DFT results

Q: What does BEEF-vdW give for BiSb (R3m)?
A: The C<sub>44</sub> is 13.27 GPa, the isotropic Poisson ratio (VRH) is 0.267, the longitudinal sound speed in the polycrystalline material is 2.455 km/s, the transverse wave speed c<sub>T</sub> in a polycrystalline solid is 1.385 km/s and the elastic Debye temperature θ<sub>D</sub> is 138.7 K.

Task: estimate the r2SCAN meta-GGA result for CsNa<sub>2</sub>Bi (Fm-3m) (constrained to the CsNa<sub>2</sub>Sb lattice).
Answer: C<sub>44</sub> 9.15 GPa, isotropic Poisson ratio (VRH) 0.266, longitudinal sound speed in the polycrystalline material 2.740 km/s, transverse wave speed c<sub>T</sub> in a polycrystalline solid 1.547 km/s and elastic Debye temperature θ<sub>D</sub> 159.9 K

Task: estimate the PET-OMat-S (machine-learned potential) result for In4NAs3 (P3m1) (on the lattice of In4NP3).
Answer: C<sub>44</sub> 15.54 GPa, isotropic Poisson ratio (VRH) 0.392, longitudinal sound speed in the polycrystalline material 4.246 km/s, transverse wave speed c<sub>T</sub> in a polycrystalline solid 1.792 km/s and elastic Debye temperature θ<sub>D</sub> 209.9 K

Q: What does PET-OMat-S (machine-learned potential) give for CrFeNi<sub>6</sub> (P4/mmm)?
A: The C<sub>44</sub> is 131.1 GPa, the isotropic Poisson ratio (VRH) is 0.259, the longitudinal sound speed in the polycrystalline material is 5.810 km/s, the transverse wave speed c<sub>T</sub> in a polycrystalline solid is 3.313 km/s and the elastic Debye temperature θ<sub>D</sub> is 492.0 K.

Q: What does PET-OMAD-S (machine-learned potential) give for Ti<sub>3</sub>Si<sub>5</sub>C<sub>8</sub> (P3m1)?
A: The C<sub>44</sub> is 58.06 GPa, the isotropic Poisson ratio (VRH) is 0.286, the longitudinal sound speed in the polycrystalline material is 9.452 km/s, the transverse wave speed c<sub>T</sub> in a polycrystalline solid is 5.174 km/s and the elastic Debye temperature θ<sub>D</sub> is 765.1 K.

Task: estimate the SevenNet-0 (machine-learned potential) result for Sr4TeSe3 (P4/mmm).
Answer: C<sub>44</sub> 16.85 GPa, isotropic Poisson ratio (VRH) 0.272, longitudinal sound speed in the polycrystalline material 3.762 km/s, transverse wave speed c<sub>T</sub> in a polycrystalline solid 2.105 km/s and elastic Debye temperature θ<sub>D</sub> 217.2 K

Q: What does r2SCAN meta-GGA give for ZrFeRhIn (F-43m)?
A: The C<sub>44</sub> is 102.5 GPa, the isotropic Poisson ratio (VRH) is 0.274, the longitudinal sound speed in the polycrystalline material is 5.679 km/s, the transverse wave speed c<sub>T</sub> in a polycrystalline solid is 3.171 km/s and the elastic Debye temperature θ<sub>D</sub> is 416.6 K.

Q: What does SevenNet-0 (machine-learned potential) give for V<sub>4</sub>Ir<sub>4</sub>Zn<sub>3</sub>Cu (I4mm)?
A: The C<sub>44</sub> is 52.54 GPa, the isotropic Poisson ratio (VRH) is 0.400, the longitudinal sound speed in the polycrystalline material is 4.455 km/s, the transverse wave speed c<sub>T</sub> in a polycrystalline solid is 1.822 km/s and the elastic Debye temperature θ<sub>D</sub> is 258.4 K.

Q: What does SG4 give for LiNbCoAl (F-43m)?
A: The C<sub>44</sub> is 117.1 GPa, the median ħω of optical transitions is 2.152 eV, the isotropic Poisson ratio (VRH) is 0.231, the longitudinal sound speed in the polycrystalline material is 6.936 km/s, the transverse wave speed c<sub>T</sub> in a polycrystalline solid is 4.101 km/s and the elastic Debye temperature θ<sub>D</sub> is 578.1 K.

Q: What does PET-OMat-S (machine-learned potential) give for Ag<sub>3</sub>Sn<sub>2</sub>Sb (P4/mmm)?
A: The C<sub>44</sub> is 4.61 GPa, the isotropic Poisson ratio (VRH) is 0.445, the longitudinal sound speed in the polycrystalline material is 2.855 km/s, the transverse wave speed c<sub>T</sub> in a polycrystalline solid is 0.902 km/s and the elastic Debye temperature θ<sub>D</sub> is 108.2 K.

Q: What does MACE-MPA-0 (machine-learned potential) give for Ta<sub>2</sub>CrAg (P4/mmm) (remark: doubtful: it relaxed to a cell whose proportions differ from the given one's by over 8%)?
A: The C<sub>44</sub> is 55.26 GPa, the isotropic Poisson ratio (VRH) is 0.324, the longitudinal sound speed in the polycrystalline material is 3.794 km/s, the transverse wave speed c<sub>T</sub> in a polycrystalline solid is 1.935 km/s and the elastic Debye temperature θ<sub>D</sub> is 253.1 K.

Q: What does MACE-MPA-0 (machine-learned potential) give for MgMn<sub>2</sub>SiO<sub>6</sub> (R3) (remark: not the ground state)?
A: The C<sub>44</sub> is 61.34 GPa, the isotropic Poisson ratio (VRH) is 0.298, the longitudinal sound speed in the polycrystalline material is 7.805 km/s, the transverse wave speed c<sub>T</sub> in a polycrystalline solid is 4.189 km/s and the elastic Debye temperature θ<sub>D</sub> is 646.4 K.

Q: What does PET-OMat-S (machine-learned potential) give for TlSiP (R3m)?
A: The C<sub>44</sub> is 27.27 GPa, the isotropic Poisson ratio (VRH) is 0.272, the longitudinal sound speed in the polycrystalline material is 4.041 km/s, the transverse wave speed c<sub>T</sub> in a polycrystalline solid is 2.262 km/s and the elastic Debye temperature θ<sub>D</sub> is 254.9 K.

Task: estimate the vdW-DF2 result for Cu<sub>2</sub>HgSiSe<sub>4</sub> (I-42m).
Answer: C<sub>44</sub> 26.89 GPa, isotropic Poisson ratio (VRH) 0.318, longitudinal sound speed in the polycrystalline material 3.582 km/s, transverse wave speed c<sub>T</sub> in a polycrystalline solid 1.849 km/s and elastic Debye temperature θ<sub>D</sub> 208.7 K

Task: estimate the PET-OMat-S (machine-learned potential) result for FePd<sub>5</sub> (R32).
Answer: C<sub>44</sub> 40.73 GPa, isotropic Poisson ratio (VRH) 0.331, longitudinal sound speed in the polycrystalline material 4.189 km/s, transverse wave speed c<sub>T</sub> in a polycrystalline solid 2.104 km/s and elastic Debye temperature θ<sub>D</sub> 285.8 K

When AuSn (P63/mmc) is measured, the Poisson's ratio is 0.3 (hexagonal, resonance).
Task: estimate the PET-OMat-S (machine-learned potential) result for δ-AuSn (P6<sub>3</sub>/mmc).
Answer: C<sub>44</sub> 20.48 GPa, isotropic Poisson ratio (VRH) 0.369, longitudinal sound speed in the polycrystalline material 2.902 km/s, transverse wave speed c<sub>T</sub> in a polycrystalline solid 1.323 km/s and elastic Debye temperature θ<sub>D</sub> 154.2 K